Computed values

CuAu-ordered CuInS2 was studied in PBE0, where its calculated E_gap equals 1.3 eV. In experiments on CuInS2 (chalcopyrite, I-42d), the band gap is 1.53 eV (single crystal, 300 K, spectroscopic ellipsometry).
HfLaO6P (space group P312) was studied in DFT-PBEsol, where its electron effective mass m* equals 0.63 m₀.
Within HSEsol, B6PBi3Sb2 (space group P3m1) (+1.6% uniaxial strain along [1-100]) is found to have a calculated E_g^dir of 0.289 eV.
NbRu5Al4 (space group P4/mmm) (at 3 GPa) was studied in DFT (LDA), where its density of states N(E) averaged over approximately E_F ± 0.2 eV equals 0.620 states/eV per atom.